D019 Fe3Ge [P63/mmc, no. 194] by DFT (PBEsol) -> density of states within about 0.2 eV of the Fermi level 0.721 states/eV per atom, spin polarisation near the Fermi level -27.85 %, largest spin moment on one atom 2.079 μB, magnetocrystalline anisotropy (positive for an easy axis) -0.010 meV/atom, magnetocrystalline anisotropy per volume (positive for an easy axis) -0.140 MJ/m³, orbital moment of the most magnetic element 0.050 μB [experiment: ordered moment = 2 μB (hexagonal kagome, Mn3Sn type, for Fe)]
tetragonal NiSc5Mg4 [P4/mmm, no. 123] by r2SCAN+rVV10 -> density of states within about 0.2 eV of the Fermi level 0.836 states/eV per atom
monoclinic ZnAu5Ag4 [P2/m, no. 10], +0.5% strain applied along the [100] axis by WC -> density of states within about 0.2 eV of the Fermi level 0.271 states/eV per atom
hexagonal CoPt2TiGe2 [P-6m2, no. 187], pressurized to 6 GPa by DFT (r2SCAN) -> density of states within about 0.2 eV of the Fermi level 0.615 states/eV per atom, spin polarisation near the Fermi level -14.37 %, largest spin moment on one atom 1.555 μB
FePd2Ni [P2/m], at 8 GPa by DFT (PBEsol) -> density of states within about 0.2 eV of the Fermi level 0.955 states/eV per atom, mean Fermi velocity 3.057 10⁵ m/s, spin polarisation near the Fermi level -69.05 %, largest spin moment on one atom 2.944 μB
NbRh5 [Cmmm], -0.8% biaxial strain in the (010) plane by DFT (r2SCAN) -> density of states within about 0.2 eV of the Fermi level 0.763 states/eV per atom, energy relative to the unstrained cell 2.717 meV/atom, mean in-plane stress, positive in tension -3.551 GPa
orthorhombic NiMn7 [Pmmm, no. 47], biaxially strained by +4.5% in the (001) plane by DFT (PBEsol) (remark: doubtful) -> density of states within about 0.2 eV of the Fermi level 1.284 states/eV per atom, spin polarisation near the Fermi level 3.87 %, largest spin moment on one atom 2.018 μB, energy relative to the unstrained cell 26.40 meV/atom, mean in-plane stress, positive in tension 8.271 GPa
1T-SiTe2 [P-3m1], +2.4% uniaxial strain along [1-100] by rVV10 -> density of states within about 0.2 eV of the Fermi level 0.542 states/eV per atom, mean Fermi velocity 4.666 10⁵ m/s, energy relative to the unstrained cell 2.585 meV/atom, uniaxial stress, positive in tension 1.001 GPa
tetragonal In4GeTe3 [I4/mmm, no. 139] by MS-PBEl -> density of states within about 0.2 eV of the Fermi level 0.339 states/eV per atom
trigonal ZnGeTe [P3m1, no. 156] by r2SCAN+rVV10 -> density of states within about 0.2 eV of the Fermi level 0.347 states/eV per atom, mean Fermi velocity 8.105 10⁵ m/s
trigonal AuPdSb2 [P-3m1, no. 164], pressurized to 2 GPa by DFT (r2SCAN) -> density of states within about 0.2 eV of the Fermi level 0.389 states/eV per atom, mean Fermi velocity 8.047 10⁵ m/s
cubic CoCa8 [Fm-3m, no. 225], +0.75% strain applied along the [110] axis by DFT (r2SCAN) (remark: doubtful) -> density of states within about 0.2 eV of the Fermi level 0.753 states/eV per atom
monoclinic In2CuAu2 [C2/m, no. 12] by DFT (r2SCAN) (remark: doubtful: it relaxed to a cell whose proportions differ from the given one's by over 8%) -> density of states within about 0.2 eV of the Fermi level 0.299 states/eV per atom
tetragonal BaAgOH [P4/nmm, no. 129] by DFT (PBEsol) -> density of states within about 0.2 eV of the Fermi level 0.116 states/eV per atom
hexagonal PtCo6Rh [P-6m2, no. 187] by BEEF-vdW -> density of states within about 0.2 eV of the Fermi level 0.751 states/eV per atom, spin polarisation near the Fermi level -55.30 %, largest spin moment on one atom 1.724 μB, magnetocrystalline anisotropy (positive for an easy axis) 0.017 meV/atom, magnetocrystalline anisotropy per volume (positive for an easy axis) 0.239 MJ/m³, orbital moment of the most magnetic element 0.070 μB
YRh2P2 [P4/nmm], -2% uniaxial strain along [001] by EV93 -> density of states within about 0.2 eV of the Fermi level 0.545 states/eV per atom
rhombohedral Al3Cu3Co [R3m, no. 160] by r2SCAN+rVV10 -> density of states within about 0.2 eV of the Fermi level 0.428 states/eV per atom, spin polarisation near the Fermi level -35.19 %, largest spin moment on one atom 1.143 μB
tetragonal FeYB [P4/nmm, no. 129] by MS1 -> density of states within about 0.2 eV of the Fermi level 0.503 states/eV per atom, spin polarisation near the Fermi level -7.06 %, largest spin moment on one atom 1.649 μB
trigonal BiPbAu [P3m1, no. 156], biaxially strained by +2% in the (0001) plane by DFT (PBEsol) -> density of states within about 0.2 eV of the Fermi level 0.436 states/eV per atom, mean Fermi velocity 8.812 10⁵ m/s, mean in-plane stress, positive in tension 0.794 GPa
Fe3Co3Ni [I4mm], +1.2% biaxial strain in the (110) plane by DFT (r2SCAN) -> density of states within about 0.2 eV of the Fermi level 0.646 states/eV per atom, spin polarisation near the Fermi level -60.93 %, largest spin moment on one atom 2.915 μB, energy relative to the unstrained cell 0.623 meV/atom, mean in-plane stress, positive in tension 0.855 GPa
monoclinic NiW2TiSi4 [Pm, no. 6], +2.4% strain applied along the [010] axis by r2SCAN+rVV10 -> density of states within about 0.2 eV of the Fermi level 0.618 states/eV per atom, energy relative to the unstrained cell 2.616 meV/atom, uniaxial stress, positive in tension 2.520 GPa
CsCl-type PdMn by DFT (PBEsol) (remark: not the ground state) -> density of states within about 0.2 eV of the Fermi level 0.584 states/eV per atom, spin polarisation near the Fermi level -54.98 %, largest spin moment on one atom 3.949 μB [experiment: PdMn (CuAuI type, P4/mmm): ordered moment = 4.4 μB (for Mn, 298 K, neutron diffraction)]
tetragonal Mo3Ti4 [I4/mmm, no. 139], in the unit cell of V4Mo3 by N12 -> density of states within about 0.2 eV of the Fermi level 1.401 states/eV per atom
tetragonal Ga5CoU [P4/mmm, no. 123], +1.5% (001) biaxial strain, out-of-plane dimension fixed by WC -> density of states within about 0.2 eV of the Fermi level 0.677 states/eV per atom
tetragonal IrSc2Mg [P4/mmm, no. 123] by hybrid DFT (HSE06) -> density of states within about 0.2 eV of the Fermi level 0.316 states/eV per atom, mean Fermi velocity 7.468 10⁵ m/s
tetragonal InBi (indium bismuthide) [P4/nmm, no. 129], biaxially strained by +2.4% in the (110) plane by DFT-LDA (remark: doubtful: the k-mesh, or the interpolation on it, may be too coarse) -> density of states within about 0.2 eV of the Fermi level 0.238 states/eV per atom, mean Fermi velocity 6.282 10⁵ m/s
tetragonal Pt2NbLi [P4/mmm, no. 123] by DFT-LDA -> density of states within about 0.2 eV of the Fermi level 0.615 states/eV per atom
InGaAs2 [R-3m] by DFT (r2SCAN) -> density of states within about 0.2 eV of the Fermi level 0.533 states/eV per atom, mean Fermi velocity 7.635 10⁵ m/s
orthorhombic PtVTi2 [Ama2, no. 40] by hybrid DFT (HSE06) -> density of states within about 0.2 eV of the Fermi level 0.593 states/eV per atom
rhombohedral VNb2N3 [R32, no. 155], +0.8% strain applied along the [1-100] axis by optB88-vdW -> density of states within about 0.2 eV of the Fermi level 0.150 states/eV per atom
rhombohedral Gd2C (digadolinium carbide) [R-3m, no. 166], -3% strain applied along the [0001] axis by DFT (r2SCAN) -> density of states within about 0.2 eV of the Fermi level 0.514 states/eV per atom, mean Fermi velocity 3.305 10⁵ m/s, spin polarisation near the Fermi level 19.53 %, largest spin moment on one atom 7.208 μB, energy relative to the unstrained cell 4.237 meV/atom, uniaxial stress, positive in tension -1.018 GPa
FePt2Ag [P4/mmm] by r2SCAN+rVV10 -> density of states within about 0.2 eV of the Fermi level 0.471 states/eV per atom, mean Fermi velocity 6.021 10⁵ m/s, spin polarisation near the Fermi level -40.75 %, largest spin moment on one atom 3.391 μB